Compound  Space group  Case  Theory  Remark  Result  measured
pentlandite nonacobalt octasulfide  -  -1% isotropic strain within the (001) plane  PBEsol  -  density of states within about 0.4 eV of the Fermi level 0.387 states/eV per atom; energy relative to the unstrained cell 2.606 meV/atom; mean in-plane stress, positive in tension -3.076 GPa  -
Li2AgGe  R-3m  pressurized to 1.5 GPa  r2SCAN  -  density of states within about 0.4 eV of the Fermi level 0.160 states/eV per atom  -
W3SnS3Se5  P3m1  -  LDA (VWN)  -  density of states within about 0.4 eV of the Fermi level 0.163 states/eV per atom  -
AuCu3Sn4  Pmma  +2% biaxial strain in the (001) plane, other dimensions held  r2SCAN  -  density of states within about 0.4 eV of the Fermi level 0.337 states/eV per atom; energy relative to the unstrained cell 8.668 meV/atom; mean in-plane stress, positive in tension 3.570 GPa  -
HfSnSe4  Imma  -  PBE  -  density of states within about 0.4 eV of the Fermi level 0.253 states/eV per atom  -
CuNb2MoCo8  P-4m2  same cell size and shape as TiNb2MoCo8  PBE  -  density of states within about 0.4 eV of the Fermi level 1.388 states/eV per atom; spin polarisation near the Fermi level -30.83 %; largest spin moment on one atom 1.267 μB  -
Zr10Al3Sb3  P-62m  -  AM05  -  density of states within about 0.4 eV of the Fermi level 0.641 states/eV per atom  -
FeZn13  C2/m  -  r2SCAN  -  density of states within about 0.4 eV of the Fermi level 0.264 states/eV per atom  -
orthorhombic molybdenum digermanide  -  -  r2SCAN+rVV10  -  density of states within about 0.4 eV of the Fermi level 0.122 states/eV per atom  -
barium manganese arsenide  I4/mmm  (001)-layered antiferromagnetic order  PBE  -  density of states within about 0.4 eV of the Fermi level 0.739 states/eV per atom; largest spin moment on one atom 2.038 μB; energy relative to the ferromagnetic start 5.12 meV per Mn atom  BaMn2As2 (tetragonal ThCr2Si2-type, I4/mmm): ordered moment = 3.88 μB (for Mn, 10 K, neutron powder diffraction)
Hf2ZrTaO8  Amm2  -4.5% [010] uniaxial strain  r2SCAN  doubtful: the average over energy may be far from the value at the Fermi level itself, and can even change the other way  density of states within about 0.4 eV of the Fermi level 0.309 states/eV per atom  -
HfZrTi2Si8  Amm2  +2% biaxial strain in the (001) plane  SCAN  -  density of states within about 0.4 eV of the Fermi level 0.269 states/eV per atom  -
MoSn3S8  R-3m  -  AM05  -  density of states within about 0.4 eV of the Fermi level 0.461 states/eV per atom  -
Hf2Zr3Ti3Si8  Pmm2  pressurized to 12 GPa  PBEsol+SOC  -  density of states within about 0.4 eV of the Fermi level 0.517 states/eV per atom  -
RbAu4In2  I4/mcm  -  PBEsol  -  density of states within about 0.4 eV of the Fermi level 0.362 states/eV per atom  -
Ti3W3Ru7  R3m  +2.4% isotropic strain within the (0001) plane  BLYP  -  density of states within about 0.4 eV of the Fermi level 1.224 states/eV per atom  -
Nb2TiVSe8  C2/m  +0.75% isotropic strain within the (001) plane  PBEsol  -  density of states within about 0.4 eV of the Fermi level 0.599 states/eV per atom; spin polarisation near the Fermi level 27.88 %; largest spin moment on one atom 1.376 μB; energy relative to the unstrained cell 0.788 meV/atom; mean in-plane stress, positive in tension 0.970 GPa  -
Ta3Co8Al  C2/m  -  PW91  -  density of states within about 0.4 eV of the Fermi level 0.691 states/eV per atom  -
Au2PdIn3Sn6  Cm  -0.75% isotropic strain within the (100) plane  PBEsol  -  density of states within about 0.4 eV of the Fermi level 0.428 states/eV per atom; energy relative to the unstrained cell 0.491 meV/atom; mean in-plane stress, positive in tension -0.422 GPa  -
Sn2Si4C5Ge  P3m1  -2% biaxial strain in the (0001) plane  rev-vdW-DF2  -  density of states within about 0.4 eV of the Fermi level 0.142 states/eV per atom; energy relative to the unstrained cell 14.23 meV/atom; mean in-plane stress, positive in tension -8.369 GPa  -
Ge2As2Te5  P-3m1  P-3m1 order with 43% unlike pairs  PBEsol  -  density of states within about 0.4 eV of the Fermi level 0.173 states/eV per atom  -
ReMoO6  P4/nmm  -4.5% isotropic strain within the (001) plane  PBE  -  density of states within about 0.4 eV of the Fermi level 0.165 states/eV per atom; energy relative to the unstrained cell 52.56 meV/atom; mean in-plane stress, positive in tension -6.130 GPa  -
Sn7Ge2Si7  P3m1  at 2 GPa  r2SCAN  -  density of states within about 0.4 eV of the Fermi level 0.135 states/eV per atom  -
Au12Sn3Sb  Pmm2  -  PBEsol  -  density of states within about 0.4 eV of the Fermi level 0.285 states/eV per atom  -
Na2PF  P3  +0.75% [0001] uniaxial strain  PBEsol  -  density of states within about 0.4 eV of the Fermi level 0.389 states/eV per atom; energy relative to the unstrained cell 0.067 meV/atom; uniaxial stress, positive in tension 0.317 GPa  -
rhombohedral bismuth  R-3m  -  PBE+D3  doubtful  density of states within about 0.4 eV of the Fermi level 0.175 states/eV per atom  -
Nb2WMoS8  Pmm2  on the lattice of Nb2WMoSe8  PBEsol  doubtful: the average over energy may be far from the value at the Fermi level itself, and can even change the other way  density of states within about 0.4 eV of the Fermi level 0.415 states/eV per atom  -
Pd2TeSe3  Pc  -  r2SCAN+rVV10  -  density of states within about 0.4 eV of the Fermi level 0.563 states/eV per atom  -
TiMoTe4  P21/m  -  LDA  -  density of states within about 0.4 eV of the Fermi level 0.462 states/eV per atom  -
HfSi5C4Ge2  Pmm2  +1.6% biaxial strain parallel to (100), zero out-of-plane strain  PBE  -  density of states within about 0.4 eV of the Fermi level 0.189 states/eV per atom; mean in-plane stress, positive in tension 4.914 GPa  -
In3B3Sb5As  P3m1  -  PBE  -  density of states within about 0.4 eV of the Fermi level 0.417 states/eV per atom  -
TiV2NbO8  C2/m  +1% isotropic strain within the (010) plane  PBEsol  -  density of states within about 0.4 eV of the Fermi level 0.481 states/eV per atom; spin polarisation near the Fermi level 90.26 %; largest spin moment on one atom 1.327 μB  -